DFT results

tetragonal Y₂Se₂Te [I4̄m2] by RPBE => calculated lowest direct band-gap energy E_dir 0.937 eV
KMgNiO6I [P312], +3.6% biaxial strain in the (0001) plane, other dimensions held by HSEsol => magnetic moment per atom 0.20 μB per atom
IrO2 [P42/mnm], -1% uniaxial strain along [110] by r2SCAN => electronic density of states near the Fermi level (within about 0.2 eV) 0.472 states/eV per atom, strain energy 1.647 meV atom⁻¹, axial stress under uniaxial loading (tensile positive) -4.995 GPa
monoclinic Ba₂BiPbO₆ [C2/m] by PBE => a 10.70 Å, b-axis lattice constant 6.173 Å, length of lattice vector c 6.216 Å, density 7.813 g cm⁻³, mean NN distance 2.307 Å, lattice parameter β (conventional cell) 125.4 degrees
ZrSnS₄, freestanding sheet, uniaxial strain of +2.4% in the sheet plane, transverse to the shortest primitive vector by r2SCAN => a 3.653 Å, b-axis lattice constant 6.596 Å, mean NN distance 2.557 Å, vertical height h between the lowest and highest atoms 2.871 Å, shortest S nearest-neighbour distance 2.554 Å, longest S–neighbour distance in the first coordination sphere 2.655 Å
hexagonal tungsten disilicide [P6₄22] by PBE => volume 13.6 A^3/atom; vs expt.: WSi2 (I4/mmm): volume 13.48 Å³/atom (diffraction)
tetragonal ReMnAl₂Pb₂ [P4̄m2] by PBE => magnetic moment per atom 0.46 μB per atom
rhombohedral NaLiTaNbO₆ [R3] by r2SCAN+rVV10 => formation energy per atom -2.86 eV atom⁻¹